DFT results

formula  symmetry  system  theory  remark  result  lab value
TaSi3C2Ge2  Pm  -  PET-OMat-S (machine-learned potential)  -  bulk modulus B 132 GPa  -
Ru2Ir5Co5  P3m1  +1% biaxial strain parallel to (10-10)  PBEsol  -  DOS within ~0.4 eV of EF 1.195 states/eV per atom; spin polarization near EF -1.96 %; largest local spin magnetic moment μ_spin 1.675 Bohr magnetons; elastic strain energy 4.583 meV per atom; mean in-plane stress σ∥ (positive = tensile) 5.532 GPa  -
wurtzite SiGe  P6_3mc  -2.4% biaxial strain parallel to (11-20)  PBEsol  without LO-TO splitting  highest optical phonon frequency at Γ 426 cm^-1  Si0.5Ge0.5 (diamond-type random alloy, Fd-3m): highest zone-centre phonon 490 cm⁻¹ (film, 300 K, Raman scattering)
Na2TiF6  P-3m1  -  PBEsol  -  calculated minimum vertical band gap 4.795 eV  -
Rb5AgTe3  P-62m  -  PBEsol  doubtful  reciprocal of the direction-averaged inverse hole effective mass 2.608 m_0  -
cubic WO3  -  -  PBEsol  -  minimum optical phonon frequency ω_min at the Γ point (imaginary modes negative) -278.7 cm^-1  -
In2PSb  P-4m2  fixed In2PAs cell  LDA  -  minimum optical phonon frequency ω_min at the Γ point (imaginary modes negative) 13.42 cm^-1  -
Al3InN4  P-43m  -  r2SCAN+D3(BJ)  -  calculated band gap Eg 3.10 eV  -
Ge2STe  Pm  +4.5% [001]/[010] shear strain  WC  -  minimum optical phonon frequency ω_min at the Γ point (imaginary modes negative) 59.65 cm^-1  -
4H-SiC  P63mc  +0.75% biaxial strain in the (0001) plane  LDA  -  low-frequency dielectric constant 10.5  unstrained SiC (4H, P63mc): static permittivity 10.3
SnGeTe2  Cm  -  HSE06  -  calculated band gap Eg 0.68 eV  -
AlTaO4  Pbcn  -1% biaxial strain in the (100) plane  PBE  -  distance from Al to its farthest first-shell neighbor 1.926 Å; (100) out-of-plane strain 0.914 %  -
CeNi2SiGe  I4mm  -  PBE  -  volume 16.1 Å^3/atom  -
GdMnGe2  Immm  -  PBE+U  -  volume 18.7 Å^3/atom  -
In2GaAl4P7  Imm2  +0.5% biaxial strain in the (001) plane  PBE  -  reciprocal of the direction-averaged inverse hole effective mass 0.372 m_0; elastic strain energy 0.374 meV per atom; mean in-plane stress σ∥ (positive = tensile) 0.563 GPa  -
ZrMoN2  P-3m1  +3% biaxial strain parallel to (11-20)  PBE  -  volume 11.6 Å^3/atom  -